Computed values

Li4CdP2 (P3m1) was studied in r2SCAN+rVV10, where its crystal density equals 2.87 g/cm^3 and its E_coh equals 2.74 eV per atom.
Within the Bethe-Salpeter equation (on r2SCAN's bands), LiLa2O2(PO4) (P2/c) (gap: HSE06) is found to have a BSE binding energy of the lowest singlet exciton of 1.051 eV, an E(first bright exciton) − E(S_1) of 119 meV, an energy of the first non-dark singlet exciton relative to the lowest singlet of 119 meV, a total oscillator strength density of the lowest-lying bright exciton of 0.28 per nm³, an oscillator strength of the first bright exciton along its strongest polarization direction of 0.4 per nm³ and an exciton singlet–triplet splitting of 99.3 meV.
Within r2SCAN+rVV10, HgRb2Te2 (Ibam) is found to have a lowest Γ-point optical vibrational wavenumber of 39 1/cm and a highest zone-centre phonon wavenumber with the longitudinal-optical (LO) correction of 134 1/cm.
Within PBEsol, KN3Ti2 (P-3m1) is found to have a crystal density of 4.26 g/cm^3.
BaBiNaTe (P2_1/m) was studied in r2SCAN+rVV10, where its crystal density equals 5.90 g/cm^3, its energy relative to the most stable decomposition products equals 33 meV/atom, its E_coh equals 3.32 eV per atom and its electronic density of states at the Fermi level N(E_F) equals 0.08 per eV per atom.
Bi3Br7Te (P3) was studied in HSE06+D3, where its volume equals 34.0 Å3/atom.
Within DD-r2SCANH with spin-orbit coupling, HfO3Pb (Ima2) is found to have a calculated E_gap of 4.04 eV. Measurements on HfO3Pb (perovskite, Pbam) find a band gap of 3.4 eV (optical measurement).
Within r2SCAN+rVV10, CaTe4Y2 (Fd-3m) is found to have an E_f of -1.66 eV per atom.
Within r2SCAN+rVV10, ISeTl3 (R-3) is found to have an E_f of -0.51 eV per atom.
MoO4Sn (I4_1/a) was studied in r²SCAN, where its crystal density equals 5.43 g/cm^3, its energy relative to the most stable decomposition products equals 148 meV/atom and its E_coh equals 5.22 eV per atom.
Within a calculation of effective masses (r2SCAN on HSE06's structure, without spin-orbit coupling), MoO8Y2Zr (P4/nbm) is found to have a m_h* along the lightest direction of 3.27 m_e, a vertical energy spacing from the valence band edge to the next band below of 0.00 eV, a smallest splitting between the lowest and next conduction bands near the conduction band minimum of 0.08 eV, a minimum splitting between the top two valence bands near the VBM of 0.00 eV, an absolute CBM offset between spin channels of 0.00 eV and an absolute VBM offset between spin channels of 0.00 eV.
H3K3Pb2Sn4 (P31m) was studied in HSE06, where its calculated direct gap E_g^dir equals 0.63 eV.
YFeRuB2 (Fdd2) was studied in r²SCAN, where its E_f equals -0.43 eV per atom.
Within r2SCAN+rVV10, CsBr4Cl (P21/m) is found to have a crystal density of 3.77 g/cm^3, an energy relative to the most stable decomposition products of 37 meV/atom and an E_coh of 2.12 eV per atom.
AuLiS2 (Cm) was studied in PBE, where its calculated E_gap equals 0.31 eV.
Ag4KSb2 (R-3m) was studied in r²SCAN, where its crystal density equals 6.72 g/cm^3, its energy relative to the most stable decomposition products equals 5 meV/atom, its E_coh equals 2.67 eV per atom and its electronic density of states at the Fermi level N(E_F) equals 0.26 per eV per atom.
Within r²SCAN, SrNiGe2 (Cmcm) is found to have a width of the spectral range with hyperbolic behavior of 0.00 eV, a chroma in the L*a*b* color space of 6, a CIE L* of 70, an a* (redness/greenness) of 5, a b* (yellowness/blueness) of 3 and a lowest principal plasma energy of 3.32 eV.
ScPdZn (P-62m) was studied in r²SCAN, where its crystal density equals 7.03 g/cm^3, its energy relative to the most stable decomposition products equals 30 meV/atom, its E_coh equals 3.91 eV per atom and its electronic density of states at the Fermi level N(E_F) equals 0.75 per eV per atom.
KNaSb2S4 (C2) was studied in r²SCAN, where its calculated E_gap equals 1.62 eV.
H3NO3W (P1) was studied in r2SCAN+rVV10, where its E_f equals -1.39 eV per atom.
Within r2SCAN, averaged at 300 K, O3-type CrNaS2 is found to have an avg. m_h* of 4.41 m_e.
BaGe3Zn (I-4m2) was studied in PBEsol, where its magnetization M equals 0.00 μB per atom.
Au2BaSb2 (P2_1/m) was studied in r2SCAN+rVV10, where its ω_max(Γ) without LO-TO splitting equals 160 1/cm, its frequency of the lowest-lying optical mode equals 38 1/cm and its in-phase vibration frequency of Ba and its periodic replicas equals 79 1/cm.
CsSb2Zn (P2_1/c) (temperature: 300) was studied in Boltzmann equation in r2SCAN, where its isotropic average of the lattice thermal conductivity tensor at 300 K (Boltzmann transport, r2SCAN meta-GGA) equals 0.34 W/mK, its κ_lat along the lowest-conductivity axis (T = 300 K, BTE, r²SCAN) equals 0.18 W/mK and its ratio of κ_L in the most conductive direction to that in the least conductive at 300 K (Boltzmann transport, r²SCAN) equals 2.70.
AsBrSn2 (R-3m) was studied in r2SCAN+rVV10, where its crystal density equals 5.75 g/cm^3, its energy relative to the most stable decomposition products equals 89 meV/atom, its E_coh equals 3.14 eV per atom and its electronic density of states at the Fermi level N(E_F) equals 0.08 per eV per atom.
Within r²SCAN, PoTe (Fm-3m) is found to have an E_f of 0.04 eV per atom.
B2CaGeO6 (R-3) was studied in r²SCAN, where its crystal density equals 3.82 g/cm^3, its energy relative to the most stable decomposition products equals 1 meV/atom and its E_coh equals 6.14 eV per atom.
Within a learned potential, at 300 K with vibrations, on a structure that the potential relaxed and DFT didn't, Mo2Sc3SiSn3 (P6_3/mcm) is found to have a volume at 300 K from a machine-learned potential including vibrational effects of 18.94 Å3/atom.
Within an independent-particle absorption spectrum (r2SCAN, shifted to HSE06's gap), BeO4W (I4_1/amd) (remark: by direct transitions alone, 0.19 eV above the indirect gap) is found to have an E(α = 1 μm⁻¹) of 3.80 eV.
CoMoO6Sr2 (P-1) was studied in r2SCAN+U, where its E_f equals -2.50 eV per atom. In experiments on CoMoO6Sr2 (I4/m), the formation enthalpy is -2423 kJ/mol (powder, 298.15 K, drop solution calorimetry).
In2Te (P-3m1) was studied in r2SCAN+rVV10, where its E_f equals -0.27 eV per atom. Measurements on In2Te (phase not stated) find a formation enthalpy of -19.1 kcal/mol (298 K).
Within DD-r2SCANH with spin-orbit coupling, NiRb2S2 (Immm) is found to have a minimum direct energy gap less the fundamental gap with the dielectric-dependent hybrid DD-r²SCANH of 0.46 eV.